Calculated properties

formula  symmetry  case  observed  method  remark  result
Mo₃Ta₄  I4/mmm, no. 139  -  -  PBEsol  -  B0 240 GPa
Fe2PtNiN  P4/mmm  at 10 GPa  -  rVV10  -  net magnetization 1.2 Bohr magnetons per atom
C4H20B4Cl2N2O6  P-1  +0.8% uniaxial strain along [010]  -  HSE06+D3  -  theoretical smallest direct gap 5.456 eV
L12 FePt₃  -  -  ordered moment 3.3 μB (Cu3Au type, for Fe, atomically ordered, neutron diffraction)  LDA  not the ground state  electronic DOS in a window of about ±0.2 eV centered on the Fermi energy 1.349 states/eV per atom; ⟨vF⟩ 2.845 10⁵ m/s; near-EF spin polarization -42.19 %; highest spin moment of any atom 3.105 μ_B
C₃CrTaW₂  R3m, no. 160  6 GPa  -  r2SCAN  -  mean atomic volume 11 Å³/atom
C₆H₉N₃S₂  P2₁, no. 4  -  -  rVV10  -  theoretical VBM–CBM gap 1.7 eV
GaLiPtTi  F4̄3m, no. 216  -  -  MACE-MPA-0 (machine-learned potential)  -  modulus of rigidity (Hill average) 66.36 GPa; Young's modulus (Voigt–Reuss–Hill average) 173.4 GPa; elastic tensor component C11 194.1 GPa; elastic tensor component C12 127.1 GPa; elastic tensor component C44 104.6 GPa; Hill-averaged Poisson ratio 0.307
ordered In₀.₂₅Sc₀.₇₅N  R3m, no. 160  ε_biax = +2.4% in the (0001) plane  -  evGW0@r2SCAN  -  theoretical smallest direct gap 2.543 eV
O₃RuV  R3̄, no. 148  -  -  r2SCAN  doubtful: it includes the strain energy of another functional's geometry  formation energy -1.8 eV atom⁻¹
ZrSnTe10  Amm2  at 6 GPa  -  rev-vdW-DF2  doubtful: it relaxed to a cell whose proportions differ from the given one's by over 8%  mean atomic volume 29 Å³/atom
alpha-elemental nitrogen  Pa3̄, no. 205  1 GPa  -  rev-vdW-DF2  doubtful: the pseudopotential, basis or grid may have caused an error  electron effective mass 1.51 m_0
AlRbS₂  Ama2, no. 40  -  -  r2SCAN0  -  strong-absorption onset (α = 10 μm⁻¹) 6.246 eV; reflectance (589 nm) 7.852 %; refractive index at a wavelength of 589 nm 1.779; k (589 nm) 0.000; refractive index at a wavelength of 193 nm 2.394; k (193 nm) 0.235
PSbZn  P3m1, no. 156  -  -  rVV10  -  formation energy 0.1 eV atom⁻¹
Ag₄Sc₅Zn  P4/mmm, no. 123  -4.5% [110] uniaxial strain  -  PET-OMAD-S (machine-learned potential)  -  mean atomic volume 19 Å³/atom
ZrMn6Ge6  P6/mmm  spins 120° order  ZrMn6Ge6 (P6/mmm): ordered moment 2.15 μB (for Mn, 2 K, neutron powder diffraction)  PBEsol  -  electronic DOS in a window of about ±0.4 eV centered on the Fermi energy 1.036 states/eV per atom; highest spin moment of any atom 1.554 μ_B; energy difference ΔE with respect to the FM-initialised solution 165.4 meV per Mn atom
As₄BeMgPbSi  C2, no. 5  -  -  PET-MAD-S 1.6+D3(BJ) (machine-learned potential)  -  mean atomic volume 23 Å³/atom
CuF₆Sr  R3̄m, no. 166  -  -  r2SCAN  -  net magnetization 0.1 Bohr magnetons per atom
AlCoSn  I4mm, no. 107  -  -  r2SCAN  -  formation energy 0.2 eV atom⁻¹
CuGa₂PS₂  I4̄m2, no. 119  -  -  HSE06  -  lattice constant a 3.791 Å; unit-cell edge length c 16.25 Å; density 4.239 g/cm^3; average nearest-neighbor distance 2.326 Å; shortest S–neighbor distance in the first coordination shell 2.323 Å; maximum first-shell bond length around sulfur 2.324 Å
strontium metaniobate (SrNb₂O₆)  Pmma, no. 51  -  -  PBEsol  -  electron effective mass 0.68 m_0
CsFeLiS₂  Cmme, no. 67  up-up-down magnetic order  -  r2SCAN  -  highest spin moment of any atom 3.244 μ_B; total energy with respect to the ferromagnetically initialised state 154.2 meV per Fe atom
beta-magnesium molybdate  -  +1.5% [100] uniaxial strain  -  r2SCAN  doubtful  reciprocal of the direction-averaged inverse hole effective mass 2.922 m_0
C54 Al₂Ru  -  -  band gap 0.3 eV (polycrystal, 95% dense, Arrhenius fit of resistivity above 500 K)  sX-LDA  -  theoretical VBM–CBM gap 0.2 eV
As₂IrMnSr  F222, no. 22  -  -  optPBE-vdW  -  theoretical VBM–CBM gap 0.0 eV
In₃Mg₂  R3̄m, no. 166  ε_biax = -3% in the (112̄0) plane  -  GAM  -  theoretical VBM–CBM gap 0.0 eV
Ag₂O₆SnW  R3, no. 146  -  -  r2SCAN  -  mean atomic volume 14 Å³/atom
As₅Ga₂In₂Y  Immm, no. 71  -  -  r2SCAN  -  density 6.305 g/cm^3; average nearest-neighbor distance 2.720 Å; lattice constant a 3.901 Å; b-axis length 5.689 Å; unit-cell edge length c 19.76 Å; average As-site bond length (6 nearest neighbors) 2.802 Å
calcium thiosilicate (Ca₂SiS₄)  P2₁/m, no. 11  keeping the Sr₂SiS₄ lattice  -  r2SCAN  doubtful  reciprocal of the direction-averaged inverse hole effective mass 0.957 m_0
Ca6W2N6O  R-3  at 3 GPa  -  AM05  -  reciprocal of the direction-averaged inverse hole effective mass 0.861 m_0
C₈H₁₂O₄  P1̄, no. 2  8 GPa  -  optB88-vdW  -  theoretical smallest direct gap 3.091 eV
Hf₂NiPt  P2₁/m, no. 11  -  -  r2SCAN  -  electronic DOS in a window of about ±0.2 eV centered on the Fermi energy 0.527 states/eV per atom
Ag₃GeLa₃Si₂  P6̄2m, no. 189  keeping the Gd₃Ag₃Si₂Ge lattice  -  HSE06  -  theoretical VBM–CBM gap 0.0 eV